DFT results

* trigonal ZnCdO2(11-20) surface (#156), t_film = 3.4 Å: DFT-PBE ionisation energy 5.9 eV
* rock salt quicklime(110) surface, t_film = 13.3 Å: DFT (LDA) ionisation energy 3.9 eV
* 2H-WSSe, free-standing 2D crystal, 1L: rev-vdW-DF2 (remark: doubtful) ionisation energy 5.2 eV
* Pb2SO, sheet: DFT-PBE ionisation energy 4.2 eV
* orthorhombic GeS (Pnma), sheet, 3 layers: rev-vdW-DF2 ionisation energy 5.1 eV; vs observed: GeS (orthorhombic layered, Pnma): ionisation energy = 5.74 eV (XPS)
* Pb3Cd2Se5 (C2/m), (010) surface, 6.0 Å film: DFT-PBEsol ionisation energy 4.7 eV
* zinc-blende CdS (F-43m), (110) surface, 8.4 Å film: PW91 ionisation energy 6.1 eV; vs observed: CdS (phase not stated): ionisation energy = 6.7 eV (single crystal, (110) face, 1x1 surface)
* 2H-silicon carbide(10-10) surface (#186), H-terminated 13.3 Å slab: DFT-HSE06 ionisation energy 5.5 eV
* rhombohedral Al5P3As2(11-20) surface (#160), t_film = 5.9 Å: DFT-PBE ionisation energy 5.5 eV
* In4AlP3As2 (R3m), (11-20) surface, 6.3 Å film: DFT-PBE ionisation energy 5.2 eV
* trigonal ZrHf2Se6 (#162), free-standing 2D crystal, 1L: DFT (LDA) ionisation energy 5.7 eV
* triclinic Sn3Se2S4 (#2), free-standing 2D crystal, 1L: HSE06@PBE ionisation energy 7.0 eV